Calculated properties

crystal; space group; case; method; remark; result; experiment
Co6MnPt; P4/mmm, no. 123; uniaxial strain ∥ [110]: +2%, transverse dimensions constant; PET-OMat-S (machine-learned potential); -; "strain energy 3.461 meV per atom; axial stress under uniaxial loading (tensile positive) 4.699 GPa"; -
Al5InSb6; P31m; -2% biaxial strain in the (0001) plane; DFT (PBE); -; calculated direct gap E_g,dir 0.948 eV; -
TlO4Cl; F-43m; -; r2SCAN meta-GGA; -; average volume per atom 18 A^3/atom; volume = 18.36 Å³/atom (diffraction)
Cl2Se3; P21/c, no. 14; -; DFT-LDA; doubtful: it includes the strain energy of another functional's geometry; formation energy -0.3 eV atom⁻¹; -
HfMoO5; Pm, no. 6; -3% [100] uniaxial strain; DFT (PBE); -; "largest O–ligand distance in the first coordination shell 2.128 Å; average strain perpendicular to the loading direction 0.896 %"; -
Re2S3Se; -; 2D sheet; HSEsol; -; calculated bandgap 0.0 eV; -
Ga5AlN6; P3m1; -0.5% biaxial strain in the (0001) plane; GFN1-xTB (tight binding); -; average volume per atom 13 A^3/atom; -
BiNi2Sn; P-6m2, no. 187; -; DFT (PBEsol); -; average volume per atom 18 A^3/atom; -